Computed values

Within GGA-PBEsol, FeB-type HfSi is found to have a density of states within about 0.4 eV of the Fermi level of 0.284 states/eV per atom.

Within GGA-PBE, orthorhombic InNi2Sb [Pmn21, No. 31] (uniaxially strained by +0.75% along [010]) is found to have a theoretical band gap of 0.00 eV.

Within GGA-PBEsol, monoclinic Ti2CN [C2/m, No. 12] (R-3m ordered phase) is found to have a lattice constant a of 15.60 Å, a lattice constant b of 3.002 Å, a lattice constant c of 5.211 Å, a density of 5.273 g/cm³ and a mean distance to the nearest neighbour of 2.122 Å.

Within PET-OMat-S (machine-learned potential), hexagonal Hf6BSn2 [P-62m, No. 189] is found to have a shear modulus (Hill average) of 61.87 GPa, a Young's modulus (Hill average) of 157.7 GPa, an elastic constant C11 of 193.6 GPa, an elastic constant C12 of 61.10 GPa, an elastic constant C13 of 96.10 GPa and an elastic constant C33 of 156.7 GPa.

trigonal In2NP [P3m1, No. 156] was studied in PBE+D3(BJ), where its volume equals 20.3 Å³ per atom.

Within MS2, cubic ZnLa [Pm-3m, No. 221] (using the YZn cell parameters) is found to have a density of states within about 0.2 eV of the Fermi level of 0.878 states/eV per atom and a mean Fermi velocity of 5.246 10⁵ m/s.

K2ZrMoO6 [P4/mmm] was studied in PET-OMat-S (machine-learned potential), where its shear modulus (Hill average) equals 92.39 GPa, its Young's modulus (Hill average) equals 227.1 GPa, its elastic constant C11 equals 336.4 GPa, its elastic constant C12 equals 58.08 GPa, its elastic constant C13 equals 56.06 GPa and its elastic constant C33 equals 253.9 GPa.

Within r²SCAN, monoclinic SiGe5N8 [Pm, No. 6] (ε_biax = -0.8% in the (001) plane) is found to have a lattice constant a of 7.902 Å, a lattice constant b of 3.027 Å, a lattice constant c of 8.001 Å, a density of 5.017 g/cm³, a mean distance to the nearest neighbour of 1.799 Å and a shortest distance from Si to its first shell of neighbours of 1.733 Å.

orthorhombic VCa2Na3O6 [Fddd, No. 70] was studied in PBE+U, where its largest spin moment on one atom equals 0.000 μB.

tetragonal ZrGeO4 [P-4m2, No. 115] was studied in PBEsol+U, where its electron effective mass equals 0.25 electron masses.

Within PET-OMAD-S (machine-learned potential), ZrGa2-type Al2Ti is found to have a volume of 15.6 Å³ per atom. Experimentally, it has a volume of 16.09 Å³/atom (diffraction).

Within r²SCAN, orthorhombic Zr2LaNaO6 [Pmma, No. 51] (ε_biax = +1.2% in the (010) plane) is found to have a longest distance from O to its first shell of neighbours of 2.376 Å and a strain normal to the (010) plane of -0.767 %.

Within rSCAN, In3GaO6 [R32] is found to have an electron effective mass of 0.20 electron masses.

Li2Ca4ZnCd [R-3m] (+3% biaxial strain in the (0001) plane, other dimensions held) was studied in GGA-PBEsol, where its mean distance to the nearest neighbour equals 3.252 Å, its shortest distance from Ca to its first shell of neighbours equals 3.194 Å and its longest distance from Ca to its first shell of neighbours equals 3.839 Å.

Within optB88-vdW, HfZrSnS6 [P3m1] (+1% biaxial strain in the (0001) plane) is found to have a theoretical band gap of 0.73 eV.

wurtzite H4NF was studied in GGA-PBEsol, where its electron effective mass equals 0.63 electron masses.

monoclinic TiZr2HfO8 [Pm, No. 6] (+1% uniaxial deformation along [001], cell otherwise fixed) was studied in GGA-PBEsol, where its electron effective mass equals 1.20 electron masses.

half-Heusler LiZnAs [F-43m] was studied in B3PW91, where its theoretical smallest direct gap equals 1.556 eV. As measured, LiZnAs (F-43m) has a band gap of 1.51 eV (300 K, optical absorption edge).

Within GFN1-xTB (tight binding), brookite TiO2 (uniaxially strained by -2% along [001]) (remark: doubtful) is found to have an electron effective mass of 2.79 electron masses. When unstrained TiO2 (anatase, I41/amd) is measured, the electron mass is 1 m_e (approximate).

Within r2SCANh, ScInSiGeO7 [P1] (+1.2% biaxial strain in the (001) plane) is found to have a theoretical smallest direct gap of 4.853 eV.

tetragonal Al2FeLa3O9 [P4/mmm, No. 123] (+2.4% equibiaxial strain in (001), other strain components zero) was studied in GGA-PBEsol, where its magnetic moment equals 0.16 μB per atom.

Within GGA-PBE, In3GaAl2N6 [P3m1] is found to have a volume of 13.5 Å³ per atom.

tetragonal GaPdYO4 [I4mm, No. 107] was studied in RPBE (remark: doubtful), where its density of states within about 0.2 eV of the Fermi level equals 0.123 states/eV per atom.

Within r2SCAN+D3(BJ), orthorhombic BeBrCl [Ima2, No. 46] (uniaxially strained by -2% along [001]) is found to have a longest distance from Cl to its first shell of neighbours of 2.025 Å and a mean transverse strain of 0.652 %.